| Formula | Space group | Case | Functional | Remark | Result | measured |
|---|---|---|---|---|---|---|
| trigonal TiPt<sub>2</sub>S<sub>3</sub>Se<sub>3</sub> | P3m1, no. 156 | under biaxial strain of +0.8% in the (0001) plane | HSE06+D3 | - | calculated minimum direct energy gap 0.879 eV; E(ε) − E(0) 1.488 meV per atom; average in-plane stress (tensile positive) 1.446 GPa | - |
| Sb2S3 | R-3c | on the lattice of Sb2Se3 | r2SCAN meta-GGA | - | mean nearest-neighbour (NN) spacing 2.548 Å; ⟨d⟩ from the S site to its 4 NNs 2.876 Å | - |
| monoclinic Ir<sub>2</sub>SbAsS<sub>2</sub> | P2<sub>1</sub>, no. 4 | [100]–[010] shear strain: +2.25% | GGA-PBEsol | - | m<sub>h</sub>* (harmonic average over directions) 0.475 m_e; E(ε) − E(0) 2.363 meV per atom; shear component of the stress tensor 1.954 GPa | - |
| trigonal Co<sub>2</sub>AgCu<sub>2</sub>In | P3m1, no. 156 | - | GGA-PBEsol | - | calculated band-gap energy 0.0 eV | - |
| rhombohedral Au<sub>2</sub>WSe | R-3m, no. 166 | - | GGA-PBEsol | - | crystal density 13.99 g cm⁻³; mean nearest-neighbour (NN) spacing 2.658 Å; length of lattice vector a 3.775 Å; ⟨d⟩ from the W site to its 6 NNs 2.624 Å | - |
| hexagonal SrTl<sub>2</sub>P<sub>2</sub> | P6<sub>3</sub>/mmc, no. 194 | - | PET-OMAD-S+D3(BJ) (machine-learned potential) | - | lowest zone-center optical phonon frequency (negative if imaginary) 16.92 cm^-1 | - |
| tetragonal VCrPt<sub>6</sub> | P4/mmm, no. 123 | under biaxial strain of +0.75% in the (001) plane | r2SCAN meta-GGA | - | net magnetic moment μ 0.5 μ_B/atom | - |
| Cu2InAlSe4 | Aem2 | - | rev-vdW-DF2 | doubtful: it includes the strain energy of another functional's geometry | formation energy -0.5 eV atom⁻¹ | - |
| tetragonal In<sub>2</sub>PAs | P-4m2, no. 115 | - | GFN1-xTB (tight binding) | - | compression modulus 60 GPa | - |
| rhombohedral In<sub>2</sub>BiS | R-3m, no. 166 | - | rMS-RPBEl | - | DOS within ~0.2 eV of E<sub>F</sub> 0.527 states/eV per atom | - |
| monoclinic NaSb | P2<sub>1</sub>/c, no. 14 | - | GGA-PBEsol | - | CBM effective mass 0.23 m_e | - |
| tetragonal ScTiHf<sub>2</sub>Pd<sub>12</sub> | I4/mmm, no. 139 | uniaxial [100] strain of -1.5% | r2SCAN meta-GGA | - | cell volume per atom 15 Å^3/atom | - |
| trigonal InGa<sub>3</sub>Sb<sub>2</sub>As<sub>2</sub> | P3m1, no. 156 | uniaxial [1-100] strain of +3.6% | PET-MAD-S 1.6 (machine-learned potential) | - | cell volume per atom 28 Å^3/atom | - |
| tetragonal InGa<sub>2</sub> | I4/mmm, no. 139 | - | HSE12s | - | DOS within ~0.2 eV of E<sub>F</sub> 0.373 states/eV per atom; Fermi-surface average of v<sub>F</sub> 14.84 10⁵ m/s | - |
| RbCd4P2As | R-3m | - | r2SCAN meta-GGA | doubtful: the gap is so narrow that the bands may be inverted | CBM effective mass 0.04 m_e | - |
| rhombohedral FeNi | R-3m, no. 166 | - | EAM (force field) | - | cell volume per atom 11 Å^3/atom | FeNi (P4/mmm): volume = 11.49 Å³/atom (diffraction) |
| tetragonal TlTe | I4/mcm, no. 140 | - | BLYP | without LO-TO splitting | highest optical phonon frequency at Γ 127 cm^-1 | - |
| trigonal In<sub>2</sub>Zn<sub>2</sub>O<sub>5</sub> | P-3m1, no. 164 | - | HSE06 hybrid DFT | - | calculated band-gap energy 2.5 eV | In2Zn2O5 (phase not stated): band gap = 2.9 eV (3.6e+20 carriers per cm³) |
| tetragonal BaSr<sub>2</sub>AlO<sub>4</sub>F | I4/mcm, no. 140 | - | HSE06 hybrid DFT | - | calculated minimum direct energy gap 6.205 eV; m<sub>h</sub>* (harmonic average over directions) 1.814 m_e | - |
| MoFeGa | Imm2 | spins parallel | mBEEF | - | calculated band-gap energy 0.0 eV | - |
| tetragonal SrMnAs<sub>2</sub> | I4/mmm, no. 139 | under 1.5 GPa pressure | PBEsol+DMFT | - | largest paramagnetic-state d-shell local moment at long times 4.270 μ_B; maximum equal-time d-shell moment 4.357 μ_B | - |
| tetragonal CrNi<sub>2</sub>Ga | P4/mmm, no. 123 | - | HISS | - | net magnetic moment μ 1.2 μ_B/atom | - |
| Y4FeRuCo2 | Pm | +1.5% biaxial strain in the (010) plane | GGA-PBEsol | - | calculated band-gap energy 0.0 eV | - |
| tetragonal CdPt<sub>4</sub>PdSb | P4/mmm, no. 123 | - | WC | - | DOS within ~0.2 eV of E<sub>F</sub> 0.389 states/eV per atom | - |
| Cu2Sb-type MnAlGe | P4/nmm, no. 129 | uniaxial [100] strain of -1% | DFT-LDA | - | DOS within ~0.2 eV of E<sub>F</sub> 0.600 states/eV per atom; spin polarization P close to the Fermi level -20.15 %; maximum local spin moment 2.121 μ_B | unstrained MnAlGe (Cu2Sb type, P4/nmm): ordered moment = 1.7 μB (for Mn, M(I) site) |
| Na3LiGa4C4 | P-6m2 | - | PET-OMAD-S (machine-learned potential) | - | compression modulus 72 GPa | - |
| tetragonal MnFe<sub>2</sub>PtNi<sub>2</sub> | P4mm, no. 99 | - | r2SCAN meta-GGA | doubtful: it includes the strain energy of another functional's geometry | formation energy -0.2 eV atom⁻¹ | - |
| cubic Mn<sub>3</sub>Si | Pm-3n, no. 223 | under 6 GPa pressure | DFT-LDA | - | DOS within ~0.2 eV of E<sub>F</sub> 1.488 states/eV per atom; spin polarization P close to the Fermi level 23.36 %; maximum local spin moment 0.368 μ_B | Mn3Si (D0_3, Fm-3m) at ambient pressure: ordered moment = 0.19 μB (for Mn, 4.2 K, B/D sites) |
| orthorhombic U<sub>2</sub>TlSe<sub>6</sub> | Immm, no. 71 | under biaxial strain of +1.2% in the (001) plane | DFT-LDA | - | DOS within ~0.2 eV of E<sub>F</sub> 1.715 states/eV per atom; spin polarization P close to the Fermi level 92.52 %; maximum local spin moment 1.681 μ_B | - |
| tetragonal Y<sub>3</sub>ZrRh<sub>4</sub> | P4/mmm, no. 123 | under biaxial strain of -2% in the (001) plane | r2SCAN meta-GGA | doubtful | E(ε) − E(0) 11.53 meV per atom | - |
| trigonal Cd<sub>3</sub>Hg<sub>3</sub>S<sub>2</sub>Te<sub>4</sub> | P3m1, no. 156 | - | r2SCAN meta-GGA | - | C<sub>44</sub> 11.28 GPa; VRH Poisson's ratio 0.363; longitudinal sound velocity v<sub>l</sub> (polycrystalline) 3.076 km/s; polycrystalline transverse sound velocity 1.425 km/s; Debye temperature (elastic) 150.4 K | - |
| orthorhombic La<sub>2</sub>CdO<sub>4</sub> | Cmce, no. 64 | lattice parameters set to La<sub>2</sub>CuO<sub>4</sub> values | HSE06 hybrid DFT | - | median energy of optical transitions 9.709 eV | - |